DFT results

compound & space group & case & functional & remark & result & experimental value \\
\hline
Al$_2$AsSb & R3m & - & PET-MAD-S 1.6 (machine-learned potential) & - & volume 26.2 Å³ per atom & - \\
GeS & F-43m & - & PBE & - & energy relative to the rocksalt structure 248.3 meV/atom & - \\
ZrSn2Se6 & C2/m & - & optB88-vdW & - & energy of formation -0.63 eV per atom & - \\
MnO2 & P42nm & +1% uniaxial strain along [110] & PBE0 & - & largest spin moment on one atom 2.539 μB & unstrained MnO2 (P42/mnm): ordered moment 2.34 μB (for Mn) \\
Be$_3$MgS$_2$Te$_2$ & R3m & - & PBE & without LO-TO splitting & top optical phonon 578 cm⁻¹ & - \\
Mg$_3$MnZn$_2$O$_6$ & P3m1 & ordered P3m1 structure with 12% unlike-atom pairs & PBE & - & density of states within about 0.4 eV of the Fermi level 0.041 states/eV per atom; spin polarisation near the Fermi level 64.28 %; largest spin moment on one atom 4.333 μB & - \\
MgRu2 & Fd-3m & - & PBEsol & - & energy of formation 0.23 eV per atom & - \\
MgCu$_2$O$_4$ & I4$_1$/a & at 3 gigapascals & PBE & - & volume 9.8 Å³ per atom & - \\
LiCoF$_4$ & P2$_1$/c & uniaxial strain ε = -1% along [100] & MACE-MPA-0 (machine-learned potential) & not the ground state & energy relative to the unstrained cell 0.191 meV/atom; uniaxial stress, positive in tension -0.547 GPa & - \\
PbCdSe$_2$ & R-3m & - & PBEsol & doubtful: the gap is so narrow that the bands may be inverted & hole mass (harmonic mean over directions) 0.388 m_e & - \\
In$_3$GaSe$_4$ & I422 & ε$_{biax}$ = -2.4% in the (110) plane & PBEsol & - & energy relative to the unstrained cell 7.145 meV/atom; mean in-plane stress, positive in tension -1.932 GPa & - \\
La$_2$LuAlO$_6$ & C2/m & uniaxial strain ε = -0.8% along [001] & PBE+D3 & - & calculated band gap 3.76 eV & - \\